First-principles data

compound & space group & case & method & remark & theoretical band gap [eV] & measured \\
\hline
Cs$_2$FeF$_6$(11$\bar{2}$0) surface & P$\bar{3}$m1 & 9.1 Å film & GGA-PBEsol & doubtful: the gap is so narrow that the bands may be crossed or inverted & 0.1 & - \\
KBiS$_2$ (potassium bismuth sulfide) & P$\bar{3}$m1 & (10$\bar{1}$0) surface plane, 10.5 Å film & MS1 & - & 1.8 & bulk KBiS2 (R-3m): band gap 1.55 eV (powder, diffuse reflectance) \\
Ru$_2$Co$_2$NiAl$_5$ & R$\bar{3}$m & - & HSE & - & 0.0 & - \\
TaNiGe(010) surface & Pnma & 5.6 Å film & r²SCAN & - & 0.0 & - \\
Sr$_2$InGa$_3$S$_8$ & P222 & - & GGA-PBEsol & - & 2.5 & - \\
Y$_2$Sb & - & slab model of the (001) surface, about 8 Å thick, with Er for the outermost Y & DFT-LDA & - & 0.0 & - \\
Ta2Ni3Ge & P63/mmc & (10-10) surface, 12.6 Å film & r²SCAN & - & 0.0 & - \\
Ti3Sn & Cmcm & (110) surface, 15.0 Å film & HSE & - & 0.0 & - \\
Fe$_3$Pt$_6$MnNi$_2$ & C2/m & - & r²SCAN & not the ground state & 0.0 & - \\
Ca$_2$LaN$_2$ & C2/m & - & r2SCAN+D3(BJ) & - & 0.0 & - \\
SrInAlTe$_4$(100) surface & P4/nbm & 8.2 Å film & HSE & - & 2.3 & - \\
Lu$_2$Ge$_2$O$_7$ (lutetium pyrogermanate) & C2/m & (110) surface plane, 10.7 Å film & HSE & - & 5.3 & - \\
FeNi$_2$(110) surface & I4/mmm & 7.0 Å film & r2SCAN+rVV10 & - & 0.0 & - \\
Cd4HgSeTe4 & Imm2 & (010) surface, 11.4 Å film & HSE & - & 1.5 & - \\
MgGa$_2$Te$_4$(101) surface & I$\bar{4}$2m & 10.7 Å film & HSE & - & 2.0 & - \\
HgAl$_2$Te$_2$Se$_2$ & P1 & - & vdW-DF3-opt1 & - & 1.1 & - \\
Tl3Cd2I7 & Pbam & - & HSE & - & 2.3 & - \\
ScAg$_2$Zn(010) surface & Cmcm & 10.2 Å film & GGA-PBEsol & - & 0.0 & - \\
Ti5MnRh4 & P4/mmm & (101) surface, 5.8 Å film & r²SCAN & - & 0.0 & - \\
CoGe$_2$ (cobalt digermanide) & - & slab model of the (100) surface, about 7 Å thick, with Ir for the outermost Co & r²SCAN & - & 0.0 & - \\
IrNi$_4$ & - & slab model of the (100) surface, about 8 Å thick ({310} on the underlying cubic axes) & HISS & - & 0.0 & - \\
PbSnCdSe3 & C2 & - & HSE & - & 0.3 & - \\
Nb$_2$Co$_7$ & - & slab model of the (001) surface, about 12 Å thick, with Cu for the outermost Co & HSE12s & - & 0.0 & - \\
face-centered cubic ruthenium metal(110) surface & - & 16.0 Å film & r²SCAN & - & 0.0 & bulk Ru (phase not stated): band gap 0 eV (a metal, no gap) \\